DFT results

compound, symmetry, system, functional, remark, result, expt.
GeSi5N8, I-4, -, rev-vdW-DF2, -, calculated electronic band gap 3.6 eV, -
Cd4CuAs3, P-6m2, at 3 gigapascals, MACE-MPA-0 (machine-learned potential), -, cell volume per atom 22 Å3/atom, -
Sn3ZnO4, P4mm, at 3 gigapascals, PBE+D3(BJ)+U, -, calculated electronic band gap 0.2 eV, -
CO2, P3121, at 4 gigapascals, PBE, -, calculated minimum direct energy gap 6.546 eV, -
InBP2, P-4m2, -, HSEsol, -, calculated minimum direct energy gap 0.464 eV, -
ZnSiN2, R3m, "uniaxial [11-20] strain of -2.25%, laterally clamped", PBEsol, -, elastic strain energy 5.913 meV per atom; tension-positive uniaxial stress -8.002 GPa, -
Co3SeSn2S, R3m, -, PBEsol, -, ΔHf -0.4 eV/atom, -
Sn2GeC, P-4m2, -, PBEsol, -, ΔHf 0.6 eV/atom, -
SnGeSi2O8, C2, "biaxial ε∥ = +3%, (001) plane", r2SCAN, -, elastic strain energy 3.257 meV per atom; average of the two in-plane principal stresses (tension taken as positive) 1.117 GPa, -
SnCdSeTe, P3m1, using the CdZnSeTe cell parameters, PBEsol, -, density of states within about 0.2 eV of the Fermi energy 0.209 states/eV per atom; Fermi-surface average of vF 5.459 10⁵ m/s, -
Ru2IrCo, P3m1, +2% biaxial strain in the (0001) plane, r2SCAN, -, net spin moment 0.5 μB/atom, -
CdPO3, R3, "uniaxial [0001] strain of +2.4%, laterally clamped", PBE0@PBE, -, calculated electronic band gap 3.0 eV, -
GaS, P-6m2, "(0001) plane strained biaxially by +3%, remaining dimensions unchanged", r2SCAN+D3(BJ), -, elastic strain energy 17.49 meV per atom; average of the two in-plane principal stresses (tension taken as positive) 4.135 GPa, -
Y2GeSiO7, Cm, +1% uniaxial strain parallel to [001], PBEsol, doubtful, hole eff. mass (directional harmonic avg.) 3.073 m_0, -
HFeO2, P-1, at 4 gigapascals, revTPSS, -, cell volume per atom 9 Å3/atom, HFeO2 (Cmc21) at ambient pressure: volume 9.32 Å³/atom (diffraction)
GeBi3SbSe7, P3m1, -, rVV10, -, calculated electronic band gap 0.2 eV, -
GeNbCSn, Pmm2, -, MACE-MPA-0 (machine-learned potential), doubtful: it relaxed to a cell whose proportions differ from the given one's by over 8%, Hill-averaged shear modulus GH 8.26 GPa; E_Hill 23.86 GPa; Poisson's ratio from the Hill-averaged bulk and shear moduli 0.445; longitudinal wave velocity of the polycrystalline aggregate 3.662 km s⁻¹; transverse sound velocity vt of the polycrystalline aggregate 1.156 km s⁻¹; Debye characteristic temperature from elastic data 144.6 K, -
H2TaVS6, R3, -, SevenNet-l3i5 (machine-learned potential), doubtful: it includes the strain energy of another functional's geometry, ΔHf -0.3 eV/atom, -
Pt3FeZr2, R-3m, -, PET-OMat-S (machine-learned potential), -, ΔHf -0.7 eV/atom, -
Ga3BSb4, R3m, -, PET-OMat-S (machine-learned potential), -, cell volume per atom 27 Å3/atom, -
Zr3Se2S4, P-1, -, PBE+D3(BJ), doubtful, me* 0.50 m_0, -
GaIn3N4, Pm, +1% uniaxial strain parallel to [010], r2SCAN, -, cell volume per atom 15 Å3/atom, -
AlGa3N4, P3m1, +3.6% [0001]/[1-100] shear strain, PBE0@PBE, -, calculated electronic band gap 4.1 eV, "AlGa3N4 (alloy, P63mc): band gap 3.95 eV (film, 106 nm, 300 K, spectroscopic ellipsometry)"
CdO, F-43m, -, PBE, -, mass per unit volume 6.229 g cm⁻³; mean nearest-neighbour (NN) spacing 2.232 angstrom; lattice parameter along the a axis 5.154 angstrom; shortest Cd–X distance (X any atom) 2.232 angstrom, "CdO (Fm-3m): density 8.15 g/cm³ (293 K, crystalline)"